Simulation summary

Within DFT-LDA, a (11-20) slab of rhombohedral potassium tribromide (KBr3) (R-3m) (film 10.6 angstroms in thickness) is found to have an E_vac − E_CBM of 4.47 eV.

monoclinic intermetallic Eu5Pd2(001) (C2/c) (film 7.6 angstroms in thickness) was studied in GGA-PBEsol, where its DOS within ~0.2 eV of EF equals 2.534 states/eV per atom, its spin polarization near the Fermi level equals 74.20 % and its largest atomic spin magnetic moment equals 6.923 μB.

cubic barium zirconium tantalum oxide (Ba2ZrTaO6) (Fm-3m) was studied in HSE, where its heat of formation equals -3.17 eV atom⁻¹.

monoclinic intermetallic PtNiCu2Al6 (Cm) was studied in DFT-LDA, where its DOS within ~0.2 eV of EF equals 0.194 states/eV per atom.

The neutral scandium vacancy (6-fold site) in monoclinic Sc5NCl8 (C2/m) (28-site supercell, all Δμ = 0 relative to the elemental phases) was studied in HSE (remark: doubtful: it includes the strain energy of another functional's geometry), where its defect formation enthalpy ΔHf equals 1.09 eV.

Within SevenNet-l3i5+D3(BJ) (machine-learned potential), triclinic ordered Cu2CdSiTe2.5S1.5 (P1) is found to have a bulk modulus K of 57 GPa.

Within r²SCAN, a (110) slab of cubic thulium nickel antimonide (TmNiSb) (F-43m) (film 4.4 angstroms in thickness) (remark: doubtful: the cell isn't fully relaxed) is found to have a total magnetic moment per atom of 0.62 Bohr magnetons per atom.

rhombohedral intermetallic Rh3Ga2Al2(0001) (R-3m) (film 6.7 angstroms in thickness) was studied in GGA-PBEsol, where its DOS within ~0.2 eV of EF equals 0.507 states/eV per atom.

P substituting for Sb (5-fold site) in LaCu2Sb2 (Cmme) (1 in 12) was studied in HSE (remark: doubtful: it includes the strain energy of another functional's geometry), where its energy of substitution equals -0.33 eV.

CrGaSe3 (Cmc21) was studied in PET-OMat-S (machine-learned potential) (remark: doubtful: it includes the strain energy of another functional's geometry), where its heat of formation equals -0.55 eV atom⁻¹.

Ti substituting for In in chalcopyrite AgInS2 (I-42d) (1 in 10) was studied in r²SCAN, where its total magnetic moment per cell equals 0.995 μB and its largest atomic spin magnetic moment equals 0.757 μB.

Within r²SCAN, a boron substitutional on zinc in orthorhombic magnesium zinc rhodium oxide (MgZnRhO4) (Imma) (sublattice concentration 1/4) is found to have a DOS within ~0.4 eV of EF of 0.240 states/eV per atom, a spin polarization near the Fermi level of -55.35 %, a total magnetic moment per cell of 2.989 μB and a largest atomic spin magnetic moment of 0.513 μB.

Experimentally, Ca2Nb2O7 (phase not stated) has a band gap of 4.3 eV (powder). cubic pyrochlore calcium pyroniobate was studied in HSE, where its calculated widest gap in the density of states around EF equals 2.910 eV and its calculated gap between the highest occupied and lowest unoccupied levels equals 2.910 eV.

rhombohedral intermetallic BaRh2In(11-20) (R-3m) (film 9.2 angstroms in thickness) was studied in HSE, where its DOS within ~0.2 eV of EF equals 0.387 states/eV per atom.

rhombohedral calcium mercury oxide (CaHgO2) (R-3m) was studied in r²SCAN, where its volume per atom equals 17.2 Å³/atom.

As measured, Ni3Al (Pm-3m) has an ordered moment of 0.075 μB (cubic Cu3Au type (L1_2), for Ni, magnetisation). gamma′-trinickel aluminide was studied in HSE, where its DOS within ~0.4 eV of EF equals 0.234 states/eV per atom, its spin polarization near the Fermi level equals 2.04 % and its largest atomic spin magnetic moment equals 0.519 μB.